{"formula": "TiTaCN", "sg": "P31m", "xc": "DFT-HSE06", "remark": "doubtful: it includes the strain energy of another functional's geometry", "enthalpy of formation [eV/atom]": -0.77}
{"formula": "SnZn2In3", "sg": "No. 123", "xc": "vdW-DF-cx", "remark": "doubtful: it includes the strain energy of another functional's geometry", "enthalpy of formation [eV/atom]": 0.08}
{"formula": "ScCuGe", "sg": "P-62m", "xc": "HISS", "computed energy gap [eV]": 0.00}
{"formula": "PbY4Ge7", "sg": "No. 8", "xc": "DFT-PBEsol", "compression modulus [GPa]": 74}
{"formula": "Ni5Ta", "sg": "No. 65", "xc": "OFR2", "remark": "doubtful: it includes the strain energy of another functional's geometry", "enthalpy of formation [eV/atom]": -0.23}
{"formula": "Ni2ScSi", "sg": "No. 194", "xc": "PET-OMat-S (machine-learned potential)", "cell volume per atom [Å³ per atom]": 13.8}
{"formula": "V4C2PS", "sg": "P-6m2", "xc": "optB88-vdW", "remark": "doubtful: it includes the strain energy of another functional's geometry", "enthalpy of formation [eV/atom]": -0.80}
{"formula": "VCsS3", "sg": "No. 20", "xc": "DFT-r2SCAN", "remark": "without LO-TO splitting", "ω_max(Γ) [cm-1]": 493}
{"formula": "PbSnMo", "sg": "No. 46", "xc": "DFT (LDA)", "cell volume per atom [Å³ per atom]": 20.6}
{"formula": "ordered MgS0.5Te0.5", "sg": "No. 160", "xc": "DFT-r2SCAN", "density ρ [g/cm^3]": 3.103, "mean NN distance [Å]": 2.562, "lattice parameter a [Å]": 4.282, "length of lattice vector c [Å]": 42.11, "avg. NN distance at the Mg site (4 neighbors) [Å]": 2.633}
{"formula": "ordered SrSe0.8Te0.2", "sg": "No. 71", "case": "at the lattice parameters of Ba5Se4Te", "xc": "DFT-HSE06", "lowest ω_opt(Γ) (< 0 if imaginary) [cm-1]": 39.65}
{"formula": "LuY2LaO6", "sg": "No. 156", "case": "-1.5% (0001) biaxial strain, out-of-plane dimension fixed", "xc": "DFT-PBEsol", "E_strained − E_unstrained [meV atom⁻¹]": 7.783, "mean biaxial stress (tension positive) [GPa]": -6.262}
{"formula": "CdSb2", "sg": "No. 33", "xc": "DFT-HSE06", "computed energy gap [eV]": 1.18}
{"formula": "Mo3Ir", "sg": "Pm-3n", "case": "-2% uniaxial strain along [111]", "xc": "HSE12", "lowest ω_opt(Γ) (< 0 if imaginary) [cm-1]": 66.65}
{"formula": "Cu6TaTi2", "sg": "No. 191", "xc": "DFT-PBEsol", "lowest ω_opt(Γ) (< 0 if imaginary) [cm-1]": 95.10, "phonon-induced electrical resistivity parallel to the basal plane at 300 K [micro-ohm cm]": 25.33, "c-axis electron-phonon resistivity at 300 K [micro-ohm cm]": 11.27, "total EPC strength λ": 0.325, "electronic MFP λe (T = 300 K) [nm]": 7.130}
{"formula": "RuZn3", "sg": "No. 194", "xc": "PBEsol+DMFT", "largest screened d-shell local moment in the paramagnetic phase [Bohr magnetons]": 0.082, "largest unscreened (instantaneous) d-shell local moment [Bohr magnetons]": 1.303, "effective mass enhancement": 1.134}
{"formula": "NbTaGa2Ba2O10", "sg": "No. 2", "case": "-1.2% isotropic strain within the (001) plane", "xc": "DFT-PBEsol", "computed energy gap [eV]": 3.21}
{"formula": "BiN2F5", "sg": "No. 71", "case": "under +3.6% shear between [010] and [100]", "xc": "rVV10", "lowest ω_opt(Γ) (< 0 if imaginary) [cm-1]": 39.33}
{"formula": "NiAs-type AlAs", "sg": "No. 194", "case": "-1% uniaxial strain parallel to [0001]", "xc": "AM05", "cell volume per atom [Å³ per atom]": 17.9, "lab value": "unstrained AlAs (F-43m): volume = 22.67 Å³/atom (diffraction)"}
{"formula": "Ag3ZnPt4La2", "sg": "No. 21", "xc": "DFT-HSE06", "enthalpy of formation [eV/atom]": -0.70}
{"formula": "ZnNiBaF6", "sg": "No. 149", "xc": "DFT-PBEsol", "remark": "without LO-TO splitting", "ω_max(Γ) [cm-1]": 440}
{"formula": "GeSiCSn", "sg": "No. 156", "case": "external pressure of 5 GPa", "xc": "MS-B86bl", "density of states N(E) averaged over approximately EF ± 0.2 eV [states/eV per atom]": 0.038}
{"formula": "AlAuS2", "sg": "No. 122", "xc": "WC", "cell volume per atom [Å³ per atom]": 20.6}
{"formula": "TiLi2O3", "sg": "No. 65", "xc": "WC", "harmonic mean of the directional hole effective masses [m_e]": 1.387}
{"formula": "B4N3P", "sg": "No. 8", "case": "-1.5% (001) biaxial strain, out-of-plane dimension fixed", "xc": "DFT-r2SCAN", "E_strained − E_unstrained [meV atom⁻¹]": 8.533, "mean biaxial stress (tension positive) [GPa]": -12.29}
{"formula": "ZnRhF6", "sg": "R-3", "case": "+2.4% biaxial strain in the (0001) plane, other dimensions held", "xc": "DFT-r2SCAN", "lowest ω_opt(Γ) (< 0 if imaginary) [cm-1]": 120.1}
{"formula": "Ca4GeS5", "sg": "No. 79", "case": "at the lattice parameters of Ca4GeSe5", "xc": "DFT-HSE06", "computed energy gap [eV]": 3.50}
{"formula": "zinc-blende MgSe", "case": "+2.25% (111) biaxial strain, out-of-plane dimension fixed", "xc": "DFT-HSE06", "remark": "without LO-TO splitting", "ω_max(Γ) [cm-1]": 256}
{"formula": "WVMoCr", "sg": "P4mm", "xc": "DFT-r2SCAN", "lattice parameter a [Å]": 3.042, "length of lattice vector c [Å]": 6.066, "density ρ [g/cm^3]": 11.32, "mean NN distance [Å]": 2.606, "average nearest-neighbor distance around Mo (CN = 8) [Å]": 2.666, "average nearest-neighbor distance around V (CN = 8) [Å]": 2.613}
{"formula": "RuMn", "sg": "R-3m", "xc": "DFT-r2SCAN", "remark": "not the ground state; doubtful", "density of states N(E) averaged over approximately EF ± 0.2 eV [states/eV per atom]": 1.452, "Fermi-surface average of vF [10⁵ m/s]": 3.409}
{"formula": "ordered Mg0.75Hg0.25O", "sg": "No. 47", "xc": "SCAN0", "computed energy gap [eV]": 2.29}
{"formula": "Ag3Pt", "sg": "No. 221", "case": "external pressure of 8 GPa", "xc": "DFT-HSE06", "remark": "without LO-TO splitting", "ω_max(Γ) [cm-1]": 198}